Compound & Space group & measured & Functional & Remark & Calculated electronic band gap [eV] \\
\hline
Ge2SeS & Pmc21 & Ge2SeS (alloy, Pnma): band gap 1.28 eV (optical absorption) & HSE & - & 1.59 \\
Pr2TeSe2 & I-42d & - & r2SCAN+rVV10 & 4f levels left out & 1.54 \\
NaAlSnP$_2$ & R3m & - & r2SCAN+rVV10 & - & 1.23 \\
La$_5$Pt$_2$Bi$_5$ & P$\bar{3}$m1 & - & HSE & - & 0.00 \\
Al$_2$Ge$_5$O$_{13}$ & C2/c & - & G0W0 with spin-orbit coupling & - & 5.75 \\
MgAs2 & I4122 & - & G0W0 with spin-orbit coupling & - & 1.70 \\
CaBi$_7$V$_8$O$_{32}$ & P1 & - & r²SCAN & - & 0.67 \\
Ba$_2$TeCl$_2$ & I4/mmm & - & r2SCAN+rVV10 & - & 2.70 \\
strontium aluminate (SrAl$_2$O$_4$) & C2 & SrAl2O4 (P21): band gap 6.5 eV & DD-RSH-CAM with spin-orbit coupling & - & 8.25 \\
ordered BeSe$_{0.2}$S$_{0.8}$ & R3m & - & HSE06+D3 & - & 3.72 \\
Nb$_2$Mo$_2$MnBeAlSi & Ima2 & - & r²SCAN & - & 0.00 \\
LaPaO$_4$ & P4/mmm & - & r²SCAN & - & 2.70 \\
Ag$_4$Ru$_4$O$_{13}$ & R$\bar{3}$m & - & r²SCAN & - & 0.00 \\
Sm3Re2O9 & P-1 & - & HSE & 4f levels left out & 1.07 \\
Sr$_{16}$AcBi$_8$Sc$_7$O$_{48}$ & P$\bar{1}$ & - & HSE & - & 3.46 \\
B8 barium oxide & - & BaO (rocksalt, Fm-3m): band gap 4.0 eV & r2SCAN+rVV10 & - & 2.68 \\
RhMoTe$_4$ & Pmn2$_1$ & - & HSE & - & 0.00 \\
CsPa$_3$O$_8$ & R$\bar{3}$m & - & r2SCAN+rVV10 & - & 2.66 \\
Rb$_{12}$Cu$_4$ZnNb$_6$Te$_{24}$ & C2 & - & r2SCAN+rVV10 & - & 0.00 \\
K3BiSe3 & P213 & - & an optimally tuned hybrid with spin-orbit coupling & - & 3.15 \\
Li$_3$Cd$_{28}$VSe$_{32}$ & P$\bar{4}$3m & - & HSE & - & 1.32 \\
Al$_3$TeS$_2$ & Cm & - & HSE & - & 2.20 \\
Sc$_2$FeIr & Fm$\bar{3}$m & - & r²SCAN & - & 0.00 \\
Cu$_2$MoO$_4$ & Fddd & - & HSE & - & 2.54 \\